{"formula": "MnBi2Te4", "sg": "R-3m", "case": "+3% biaxial strain in the (0001) plane", "expt.": "unstrained MnBi2Te4 (R-3m): ordered moment 4.04 μB (for Mn, 10 K, neutron powder diffraction)", "xc": "rev-vdW-DF2", "maximum atom-resolved spin moment [μ_B]": 4.197, "strain energy [meV atom⁻¹]": 10.60, "avg. in-plane stress (+ = tension) [GPa]": 1.769}
{"formula": "Si2GeC", "sg": "Cm", "case": "+2% uniaxial strain along [010]", "xc": "PBEsol", "longest C bond length in the first coordination shell [Å]": 2.050, "strain averaged over the two transverse directions [%]": -0.634}
{"formula": "CrHfN₄Ti₂", "sg": "P2/m", "case": "under biaxial strain of -0.8% in the (001) plane", "xc": "LDA", "D(E) averaged from about 0.2 eV below to about 0.2 eV above EF [states/eV per atom]": 0.435, "spin polarisation near the Fermi level [%]": -10.16, "maximum atom-resolved spin moment [μ_B]": 1.294, "strain energy [meV atom⁻¹]": 2.199, "avg. in-plane stress (+ = tension) [GPa]": -4.584}
{"formula": "CrN", "sg": "I4/mmm", "xc": "PW91", "net magnetization [μB/atom]": 0.00}